Computed values

Bi2WO6 (Pca21)
functional: r²SCAN+D4
formation energy: -1.9 eV/atom
expt.: formation enthalpy -1441 kJ/mol, or -1.659 eV/atom (oxide-melt solution calorimetry)

delta-aluminium oxide hydroxide (Pmn21, orthorhombic)
functional: HSE06+D3
elastic constant C33: 383 GPa
elastic constant C44: 184 GPa
elastic constant C66: 138 GPa

monazite europium orthophosphate
functional: PBE0
G_iso: 60.3 GPa
polycrystalline Young's modulus E: 156 GPa
polycrystalline Poisson's ratio ν: 0.290
elastic constant C11: 245 GPa
elastic constant C12: 72.7 GPa
elastic constant C13: 83.4 GPa
expt.: shear modulus 63 GPa (monazite), Young's modulus 162 GPa (polycrystal)

NiAs-type PtSn (P63/mmc, hexagonal)
functional: r2SCAN
formation energy: -0.6 eV/atom
expt.: formation enthalpy -117 kJ/mol, or -0.607 eV/atom (NiAs type, 298 K)

beta-silver monoiodide (P63mc, hexagonal)
functional: SCAN
volume per atom: 35 Å3/atom
expt.: volume 34.03 Å³/atom (diffraction)

BIBO (BIBO)
functional: r²SCAN+rVV10
G_iso: 38.0 GPa
polycrystalline Young's modulus E: 92.8 GPa
polycrystalline Poisson's ratio ν: 0.221
elastic constant C11: 246 GPa
elastic constant C12: 66.6 GPa
elastic constant C13: 71.3 GPa

cubic lithium iodide, using the r2SCAN-rVV10 relaxed structure
functional: r2SCAN
remark: of the electrons alone, at long wavelengths
index of refraction (n): 1.97
Δn: 0.000
expt.: refractive index 1.955 (at 589.3 nm)

cubic europium (Eu) (Im-3m, cubic)
functional: vdW-DF3-opt2
bulk modulus B0: 17 GPa
expt.: Eu (bcc, Im-3m): bulk modulus 8.3 GPa (300 K)